Calculated properties

* monoclinic ordered ZnSe0.2S0.6Te0.2 (No. 8): HSE06 (remark: doubtful: it includes the strain energy of another functional's geometry) mixing enthalpy with respect to Imm2 Zn5Se4Te and Imm2 Zn5S4Te 3.606 meV per atom
* rhombohedral ordered Cd0.4Mg0.6S0.2Te0.8 (No. 160): LDA (remark: doubtful: it includes the strain energy of another functional's geometry) formation energy -0.67 eV/atom
* tetragonal Mg2PdNi (No. 123): LDA formation energy -0.43 eV/atom
* CaAg3Ga2 (Cmmm), -1% biaxial strain in the (001) plane: MACE-MPA-0 (machine-learned potential) minimum optical phonon frequency ω_min at the Γ point (imaginary modes negative) 24.96 1/cm
* LiAgAl2S4 (I-42m): PET-OMat-S (machine-learned potential) G_VRH 24.10 GPa, E_VRH 63.22 GPa, elastic stiffness c11 77.28 GPa, elastic stiffness c12 53.13 GPa, elastic stiffness c13 41.70 GPa, elastic stiffness c33 77.42 GPa
* rhombohedral MnS2 (No. 166), (0001) in-plane biaxial strain of +3.6%, no out-of-plane cell relaxation: r²SCAN+rVV10 (remark: without LO-TO splitting) highest-frequency Γ mode without LO–TO splitting 359 1/cm; vs experimental value: unstrained MnS2 (pyrite, Pa-3): highest zone-centre phonon 480 cm⁻¹ (powder, Raman scattering in diamond anvil cell)
* monoclinic Y2C3N6 (No. 12), +1.2% isotropic strain within the (001) plane: LC-ωPBE calculated energy band gap 8.75 eV
* CdAl2SnO6 (P-3m1): SevenNet-0+D3(BJ) (machine-learned potential) formation energy -2.12 eV/atom
* tetragonal Ta2HfVN4 (No. 99): r²SCAN+rVV10 calculated energy band gap 0.00 eV
* orthorhombic Ta2O5 (No. 65): rVV10 calculated lowest direct band-gap energy E_dir 2.950 eV; vs experimental value: Ta2O5 (Amm2): band gap 4.0 eV (powder, diffuse reflectance)
* tetragonal CaRuCuSi2 (No. 119): PBEsol resistivity–mean free path product in the basal plane 11.65 10⁻¹⁶ Ω m², ρ × λ parallel to the c axis 18.19 10⁻¹⁶ Ω m², VRH Poisson's ratio 0.280, longitudinal sound velocity vl (polycrystalline) 6.095 km s⁻¹, aggregate shear-wave velocity VS 3.367 km s⁻¹, θD from the mean sound velocity 443.1 K
* hexagonal HfSiC2 (No. 186): PET-MAD-S 1.6 (machine-learned potential) elastic stiffness c44 59.02 GPa, VRH Poisson's ratio 0.294, longitudinal sound velocity vl (polycrystalline) 6.005 km s⁻¹, aggregate shear-wave velocity VS 3.244 km s⁻¹, θD from the mean sound velocity 457.1 K